Calculated properties

monoclinic InSe (C2/m)
functional: r²SCAN+rVV10 with independent particles and r²SCAN+rVV10's gap
high-frequency dielectric constant ε$_{∞}$ in the independent-particle approximation: 10.30
spread of the absorption onset energy E$_{onset}$ between polarisations: 0.32 eV
experimental value: InSe (layered, R3m): electronic permittivity 7 (along c, reflectivity)

KS$_{4}$Ta$_{2}$ (Pmm2, orthorhombic)
functional: anisotropic Eliashberg theory in r²SCAN
r2SCAN superconducting critical temperature from the anisotropic Eliashberg equations: 3.9 K

P1 Pd1 Se4 Tl1 (P4₂/mcm, #132), element: Tl
functional: a learned potential, harmonic, on a structure that the potential relaxed and DFT didn't
minimum optical mode frequency at Γ from a machine-learning force field (MLFF, imaginary modes negative): 4 cm^-1
maximum phonon frequency at Γ from a machine-learned interatomic potential (no NAC): 492 cm^-1
minimum phonon frequency over cell-doubling q-points with a machine-learned interatomic potential (negative values denote imaginary frequencies): -13 cm^-1
highest phonon frequency from a machine-learned interatomic potential: 494 cm^-1

Bi2Po2S (R-3m)
functional: r²SCAN+rVV10
calculated density: 8.73 g cm⁻³
signed distance to the hull of all other phases (positive above): -7 meV/atom
cohesive energy per atom: 2.88 eV atom⁻¹

Ta2Se3 (P21/m)
functional: DFT (r2SCAN)
ΔH$_{f}$: -0.9 eV atom⁻¹

Cs$_{2}$F$_{6}$RhTl (Fm$\bar{3}$m, cubic)
functional: the Bethe-Salpeter equation (on r²SCAN's bands)
BSE binding energy of the lowest singlet exciton: 3.468 eV
exciton singlet–triplet splitting: 583.2 meV

GaHgI$_{6}$Sc (P312, trigonal)
functional: r²SCAN+rVV10
ΔH$_{f}$: -0.8 eV atom⁻¹

I$_{3}$OW (Immm, orthorhombic)
functional: hybrid DFT (HSE06)
computed E$_{g}$ (direct): 0.99 eV

RaAu2Si2 (I4/mmm)
functional: DFT (r2SCAN)
cell volume per atom: 22 A^3/atom

AuRbZn (P4/nmm, tetragonal)
functional: DFT (r2SCAN)
cell volume per atom: 28 A^3/atom

Be$_{5}$Re (F$\bar{4}$3m, cubic)
functional: DFT (r2SCAN)
net spin moment: 0.0 Bohr magnetons per atom

LiBiSe2 (Fdd2)
functional: r²SCAN+rVV10
net spin moment: 0.0 Bohr magnetons per atom